compound; symmetry; case; theory; result; measured
intermetallic CaMgZn₂Al; I4̄m2, tetragonal; -; PBEsol; intrinsic resistivity at 300 K 10 uOhm cm; -
intermetallic BaSrZn₂Sn₂; P3̄m1, trigonal; -; PET-OMat-S (machine-learned potential); average volume per atom 30 Å³ per atom; -
RuNi2Ga3; P4/mmm; -; MACE-MPA-0 (machine-learned potential); B0 165 GPa; -
Sr4B2O6BrCl; P3m1; -; HLE16; "direction-averaged optical dielectric constant 2.587; n_avg (long-wavelength limit, mean over directions) 1.608; signed birefringence (nε − nω) -0.043"; -
intermetallic RuCu₂; P3̄m1, trigonal; -; PBEsol; "in-plane ρ0 × λ (⊥ c) 5.330 10⁻¹⁶ Ω m²; c-axis resistivity–mean free path product 8.255 10⁻¹⁶ Ω m²"; -
WN₂ (tungsten dinitride); Fd3̄m, cubic; +1.2% equibiaxial strain in (001); LDA; average volume per atom 25 Å³ per atom; unstrained WN2 (R-3m): volume = 13.18 Å³/atom (diffraction)
tantalum nickel silicide (TaNi₂Si₂); I4/mmm, tetragonal; -; LDA; E_form -0.6 eV per atom; -
L12 zirconium trialuminide; Pm3̄m, cubic; in the unit cell of ZrPt₃; r2SCAN; "density of states within about 0.2 eV of the Fermi energy 0.416 states/eV per atom; average electron speed at the Fermi level 7.648 10⁵ m/s"; -
Ca₂GeP₂; Cmc2₁, orthorhombic; -; r2SCAN; theoretical E_gap 0.4 eV; -
rubidium lithium magnesium oxide (RbLiMg₃O₄); Cm, monoclinic; -; LAK; average volume per atom 13 Å³ per atom; -
Sc6Tl2InS3; C2/m; -; r2SCAN; density of states within about 0.4 eV of the Fermi energy 0.476 states/eV per atom; -
CuGa₂S₃Br; Cm, monoclinic; -; PET-MAD-S 1.6 (machine-learned potential); B0 46 GPa; -